Calculated properties

In2Cu3 (R-3m) by PET-OMat-S (machine-learned potential) (remark: without LO-TO splitting) -> highest-frequency Γ mode without LO–TO splitting 220 cm-1
Sr4PdAg3 (R-3m) by PBEsol (remark: without LO-TO splitting) -> highest-frequency Γ mode without LO–TO splitting 132 cm-1
Mn4Fe (I4/m) by MACE-MPA-0 (machine-learned potential) (remark: doubtful: it relaxed to a cell whose proportions differ from the given one's by over 8%; without LO-TO splitting) -> highest-frequency Γ mode without LO–TO splitting 221 cm-1
C5H9Br4Hg2NO2 (P1) by rVV10 (remark: doubtful: the cell isn't fully relaxed; without LO-TO splitting) -> highest-frequency Γ mode without LO–TO splitting 3250 cm-1
CsAuC2 (P42/mmc) by HSE06 (remark: without LO-TO splitting) -> highest-frequency Γ mode without LO–TO splitting 2079 cm-1 [lab value: CsAuC2 (P4/mmm): highest zone-centre phonon = 1993 cm⁻¹ (powder, Raman)]
Pb3GeS2SeTe (I4mm) by PET-MAD-S 1.6 (machine-learned potential) (remark: without LO-TO splitting) -> highest-frequency Γ mode without LO–TO splitting 245 cm-1
BaLaCuS3 (Cmcm) by MACE-MPA-0 (machine-learned potential) (remark: without LO-TO splitting) -> highest-frequency Γ mode without LO–TO splitting 295 cm-1
hanawaltite (Hg7O3Cl2), +2% biaxial strain in the (001) plane, other dimensions held by r2SCAN (remark: without LO-TO splitting) -> highest-frequency Γ mode without LO–TO splitting 543 cm-1
Pd4In (Imma) by PBEsol (remark: without LO-TO splitting) -> highest-frequency Γ mode without LO–TO splitting 232 cm-1
Au4Ag4Pb (I4/mmm) by MACE-MPA-0 (machine-learned potential) (remark: without LO-TO splitting) -> highest-frequency Γ mode without LO–TO splitting 124 cm-1
TiCo2RuSi5 (P3m1) by PET-OMat-S (machine-learned potential) (remark: doubtful: it relaxed to a cell whose proportions differ from the given one's by over 8%; without LO-TO splitting) -> highest-frequency Γ mode without LO–TO splitting 343 cm-1
Ta4ZnTlC2 (P-6m2) by PET-OMAD-S (machine-learned potential) (remark: without LO-TO splitting) -> highest-frequency Γ mode without LO–TO splitting 685 cm-1
MgHg3Se2Te2 (P3m1) by PET-OMat-S (machine-learned potential) (remark: without LO-TO splitting) -> highest-frequency Γ mode without LO–TO splitting 250 cm-1
Hf3Ir (Pm-3n) by MACE-MPA-0 (machine-learned potential) (remark: without LO-TO splitting) -> highest-frequency Γ mode without LO–TO splitting 132 cm-1
W4Ag (I4/m) by HSE06 (remark: without LO-TO splitting) -> highest-frequency Γ mode without LO–TO splitting 201 cm-1
In2ZrC (P63/mmc) by BEEF-vdW (remark: without LO-TO splitting) -> highest-frequency Γ mode without LO–TO splitting 375 cm-1
C3H6N8O (P21/c), at 1 GPa by PET-OMat-S+D3(BJ) (machine-learned potential) (remark: without LO-TO splitting) -> highest-frequency Γ mode without LO–TO splitting 3296 cm-1
Cd2ZnC10N4O8H14Cl4 (P-1) by PET-OMat-S (machine-learned potential) (remark: without LO-TO splitting) -> highest-frequency Γ mode without LO–TO splitting 3412 cm-1
Mg2La3In (Cmmm) by MACE-MPA-0 (machine-learned potential) (remark: without LO-TO splitting) -> highest-frequency Γ mode without LO–TO splitting 194 cm-1
Cs2SrBe2F8 (R-3m) by SevenNet-0+D3(BJ) (machine-learned potential) (remark: without LO-TO splitting) -> highest-frequency Γ mode without LO–TO splitting 852 cm-1
C2As4O4Se3 (C2/c) by rVV10 (remark: without LO-TO splitting) -> highest-frequency Γ mode without LO–TO splitting 1428 cm-1
antiferrodistortive SrTiO3, -3% biaxial strain in the (001) plane by PBEsol (remark: without LO-TO splitting) -> highest-frequency Γ mode without LO–TO splitting 853 cm-1 [lab value: unstrained SrTiO3 (cubic perovskite, Pm-3m): highest zone-centre phonon = 544 cm⁻¹ (single crystal, 300 K, infrared ellipsometry)]
UNi4Al (F-43m), +2% biaxial strain in the (001) plane by MACE-MPA-0 (machine-learned potential) (remark: without LO-TO splitting) -> highest-frequency Γ mode without LO–TO splitting 327 cm-1
Ba2LaTaO6 (Pmm2) by PBEsol (remark: without LO-TO splitting) -> highest-frequency Γ mode without LO–TO splitting 781 cm-1
Ta2CrMn (Fm-3m) by HSE06 (remark: without LO-TO splitting) -> highest-frequency Γ mode without LO–TO splitting 284 cm-1
CoNi4 (I4/mmm) by SevenNet-l3i5 (machine-learned potential) (remark: without LO-TO splitting) -> highest-frequency Γ mode without LO–TO splitting 330 cm-1
BaCaPt (P4/nmm) by r2SCAN (remark: without LO-TO splitting) -> highest-frequency Γ mode without LO–TO splitting 228 cm-1
TaCrSi3C5 (P3m1) by PET-OMat-S (machine-learned potential) (remark: without LO-TO splitting) -> highest-frequency Γ mode without LO–TO splitting 812 cm-1
Au2InSb (P4/mmm) by SevenNet-l3i5 (machine-learned potential) (remark: without LO-TO splitting) -> highest-frequency Γ mode without LO–TO splitting 118 cm-1
K4F3Br (Pmmm) by SevenNet-l3i5 (machine-learned potential) (remark: without LO-TO splitting) -> highest-frequency Γ mode without LO–TO splitting 225 cm-1
thiourea (CH4N2S) (Pnma), at 1.5 GPa by HSE06+D3 (remark: without LO-TO splitting) -> highest-frequency Γ mode without LO–TO splitting 3600 cm-1 [lab value: CH4N2S (Pnma) at ambient pressure: highest zone-centre phonon = 3377 cm⁻¹ (powder, FTIR transmission)]
NbW4PtAl2 (Pm) by PET-OMAD-S (machine-learned potential) (remark: without LO-TO splitting) -> highest-frequency Γ mode without LO–TO splitting 355 cm-1